Simulation summary

In experiments on TlPbI3 (Cmcm), the band gap is 2.17 eV (single crystal, UV-vis-IR absorption spectroscopy).
Task: estimate the LAK result for thallium lead triiodide (space group #63).
Answer: theoretical least direct gap 2.63 eV

Task: estimate the HSEsol result for tetragonal ferrous telluride.
Answer: theoretical least direct gap 1.59 eV